Calculated properties

GFN1-xTB (tight binding) run on W₂MoReS₈ (space group P3m1, No. 156), sheared by +3% between the [1-100] and [0001] axes (remark: doubtful: it relaxed to a cell whose proportions differ from the given one's by over 8%) finished: computed Eg = 0.00 eV
LDA run on GeSi₂N₄ (space group R3m, No. 160), uniaxial strain ∥ [1-100]: -1.2% finished: computed Eg = 2.38 eV
PBE run on Mg₃BiH₃ (space group Pm-3m, No. 221) finished: computed Eg = 0.99 eV
PBEsol run on ScIn₃N₄ (space group Cm, No. 8), +2.4% (001) biaxial strain finished: computed Eg = 0.62 eV
HSE06@PBE run on PbHf2SiO8 (space group P2) finished: computed Eg = 3.59 eV
PBEsol+D3 run on cubic AlBiO₃, under 2.5 GPa pressure finished: computed Eg = 1.54 eV
GFN1-xTB (tight binding) run on SnGe₅Si₂ (space group R3m, No. 160), under 4.5 GPa pressure finished: computed Eg = 0.00 eV
PBE0@PBE run on SiGe (space group R-3m), +1% biaxial strain in the (0001) plane finished: computed Eg = 1.50 eV; vs lab value: Si0.5Ge0.5 (alloy, amorphous): optical gap 1.45 eV (film, hydrogenated a-Si,Ge:H, about 50 at.% Ge, glow discharge, Tauc plot)
LDA run on In₂AlAsSb₂ (space group Imm2, No. 44), -3% (001) biaxial strain (remark: doubtful: so small a gap may close between the k-points) finished: computed Eg = 0.05 eV
PBE run on Pb₂TiSnO₆ (space group P4/mmm, No. 123) finished: computed Eg = 2.23 eV
PBE0@PBE run on Cs₂Cd₂Br₃F₃ (space group R-3m, No. 166) finished: computed Eg = 2.74 eV
HSE06 run on LuAgSe₂ (space group P2₁2₁2₁, No. 19) finished: computed Eg = 2.11 eV
WC run on LaYLu₂O₆ (space group P4/mmm, No. 123) finished: computed Eg = 1.11 eV
PBE run on PtNi (space group Pmmn, No. 59) finished: computed Eg = 0.00 eV; vs lab value: Pt0.5Ni0.5 (alloy, disordered fcc, Fm-3m): band gap 0 eV (a metal, no gap)
HSE06@PBE run on Na₃Ba₃BiP₂ (space group P-6, No. 174) finished: computed Eg = 1.11 eV
HSE06 run on CoCO3 (space group R-3c), +3% uniaxial strain along [0001] finished: computed Eg = 4.64 eV
PBE+D3(BJ) run on WSSe (space group Cm, No. 8), uniaxial strain ∥ [010]: -1.5% finished: computed Eg = 0.90 eV; vs lab value: WSSe (P3m1): optical gap 1.84 eV (film, 1 layer, photoluminescence band centre)
HSE06@PBE run on Pb₆SeTe₅ (space group C2/m, No. 12) finished: computed Eg = 1.08 eV
HSE06 run on Na₃V₆N₁₁ (space group P4bm, No. 100) finished: computed Eg = 1.60 eV
HSE06@PBE run on zirconium germanate (space group Cmmm, No. 65) finished: computed Eg = 3.23 eV
PBE0@PBE run on Mg5Zn3Se6Te2 (space group P1), P1 order with 50% unlike pairs finished: computed Eg = 3.17 eV
PBEsol run on Cs₂SnGeBr₆ (space group P4/m, No. 83) finished: computed Eg = 0.20 eV; vs lab value: Cs2SnGeBr6 (alloy, Pm-3m): band gap 1.9 eV (diffuse reflectance)
mBJ run on Ru₂GeSi (space group P2₁, No. 4), +4.5% [100] uniaxial strain, lateral dimensions fixed (remark: doubtful: so small a gap may close between the k-points) finished: computed Eg = 0.06 eV; vs lab value: unstrained RuSi0.5Ge0.5 (alloy, P213): band gap 0.2 eV (electrical transport)
LDA run on MgCdZn4O6 (space group P3m1), +1% uniaxial strain along [1-100] finished: computed Eg = 0.26 eV